Formula & Symmetry & System & measured & Method & Remark & Result \\
\hline
cubic zirconium oxide & Fm$\bar{3}$m & at 3 GPa & ZrO2 (cubic fluorite, Fm-3m) at ambient pressure: band gap 5.8 eV (indirect) & PBE & - & calculated band gap 3.4 eV \\
Zr3N2 & R-3c & - & - & PBEsol & - & density of states within about 0.2 eV of the Fermi level 0.409 states/eV per atom \\
cubic Cu$_3$SbS$_4$ & I$\bar{4}$3m & - & Cu3SbS4 (I-42m): formation enthalpy -0.321 eV/atom (powder, 298 K, EMF) & LAK & - & formation energy 0.1 eV per atom \\
cubic YPdGe & F$\bar{4}$3m & - & - & PBE & - & volume 22 Å³ per atom \\
trigonal Al$_2$Ge$_2$O$_5$ & P$\bar{3}$m1 & - & - & rVV10 & without LO-TO splitting & highest zone-center phonon frequency 628 cm⁻¹ \\
tetragonal WVO$_4$ & P$\bar{4}$2$_1$m & - & - & HSEsol & - & net magnetic moment 0.2 μB per atom \\
luzonite-type In$_{0.75}$Ga$_{0.25}$As & P$\bar{4}$3m & - & In0.75Ga0.25As (alloy, F-43m): band gap 0.57 eV (13 K, photoluminescence) & PBE0 & - & calculated smallest direct gap 1.336 eV \\
cubic perovskite strontium cobaltate & Pm$\bar{3}$m & -1% biaxial strain in the (001) plane & unstrained SrCoO3 (cubic perovskite, Pm-3m): saturation moment per atom 0.5 μB & rSCAN & - & net magnetic moment 0.5 μB per atom \\
tetragonal MnFe$_2$Ni$_9$ & P4/mmm & - & - & PBEsol & - & formation energy -0.1 eV per atom \\
delafossite LuAgO$_2$ & - & +1% uniaxial strain along [11-20] & - & PET-OMat-S (machine-learned potential) & - & lowest optical phonon at the zone centre (negative if imaginary) 74.43 cm⁻¹ \\
Y2ScGaAlN5 & Cm & -1.5% uniaxial strain along [100] & - & PBEsol & - & volume 12 Å³ per atom \\
trigonal NbSiCSn & P3m1 & - & - & PBE & - & density 5.886 g/cm³; mean distance to the nearest neighbour 2.103 Å; lattice constant a 3.283 Å; lattice constant c 7.608 Å; mean distance from the Nb site to its 4 nearest neighbours 2.730 Å \\
rhombohedral ordered In$_{0.8}$Al$_{0.2}$P & R3m & - & - & GFN1-xTB (tight binding) & - & lowest optical phonon at the zone centre (negative if imaginary) 34.84 cm⁻¹ \\
orthorhombic B$_6$N$_5$P & Amm2 & - & - & PBE+D3(BJ) & - & volume 10 Å³ per atom \\
monoclinic InSbSeTe$_2$ & Cm & - & - & PET-MAD-S 1.6+D3(BJ) (machine-learned potential) & without LO-TO splitting & highest zone-center phonon frequency 188 cm⁻¹ \\
Ga4PSb3 & P-4m2 & - & - & r²SCAN & - & calculated band gap 0.4 eV \\
LiLaRu2O6 & P4/mmm & at 5 GPa & - & PBE & - & change in volume -2.599 % \\
trigonal ordered Ga$_{0.5}$Al$_{0.5}$N & P3m1 & +1.5% biaxial strain in the (0001) plane, other dimensions held & - & MACE-MPA-0+D3(BJ) (machine-learned potential) & - & energy relative to the unstrained cell 6.796 meV/atom; mean in-plane stress, positive in tension 6.401 GPa \\
orthorhombic dicesium trisulfide (Cs$_2$S$_3$) & Cmc2$_1$ & - & - & PBEsol & - & mean electron effective mass 0.64 electron masses \\
rutile (titania) & - & -1% uniaxial strain along [001] & unstrained TiO2 (rutile, P42/mnm): band gap 3.0 eV (direct) & GFN1-xTB (tight binding) & - & calculated band gap 1.5 eV \\
CuScSn2O6 & Amm2 & - & - & LDA & - & formation energy -1.7 eV per atom \\
monoclinic ordered Sn$_{0.75}$Ge$_{0.25}$O & Cm & - & - & rev-vdW-DF2 & - & calculated band gap 1.4 eV \\
Pd3Ni5 & Pm & -2.4% biaxial strain in the (001) plane & - & PBEsol & - & longest distance from Pd to its first shell of neighbours 2.824 Å; strain normal to the (001) plane 2.192 % \\
tetragonal YHfCu$_2$Si$_4$ & P4mm & - & - & optB88-vdW & - & volume 17 Å³ per atom \\
orthorhombic ordered W$_{0.5}$Mo$_{0.5}$N & Pmm2 & +1% uniaxial strain along [100] & - & r²SCAN & - & volume 10 Å³ per atom \\
GaSbTe$_3$ & - & two-dimensional (2D) nanosheet & - & PBE & - & ionization potential 4.8 eV \\
tetragonal ordered Hf$_{0.5}$Zr$_{0.5}$O$_2$ & P$\bar{4}$m2 & - & - & PBEsol & - & lattice constant a 3.569 Å; lattice constant c 5.154 Å; density 8.440 g/cm³; mean distance to the nearest neighbour 2.067 Å; shortest distance from Zr to another atom 2.073 Å \\
B2 MgAg & Pm-3m & +3% uniaxial strain along [110] & - & PBE+SOC & - & lowest optical phonon at the zone centre (negative if imaginary) 181.8 cm⁻¹ \\
trigonal ordered In$_{0.5}$Ga$_{0.5}$P$_{0.5}$As$_{0.5}$ & P3m1 & at 2 GPa & - & PET-OMAD-S (machine-learned potential) & without LO-TO splitting & highest zone-center phonon frequency 322 cm⁻¹ \\
hexagonal trisodium arsenide (Na$_3$As) & P6$_3$/mmc & - & - & HSE06 & - & calculated band gap 0.7 eV \\
InGa2Sb2As & P3m1 & at 6 GPa & - & PBEsol & doubtful: the gap is so narrow that the bands may be inverted & hole mass (harmonic mean over directions) 0.061 m_e \\
cubic CaTiO3 & Pm-3m & - & CaTiO3 (Pnma): formation enthalpy -397.4 kcal/mol, or -3.447 eV/atom & revPBE & - & formation energy -2.9 eV per atom \\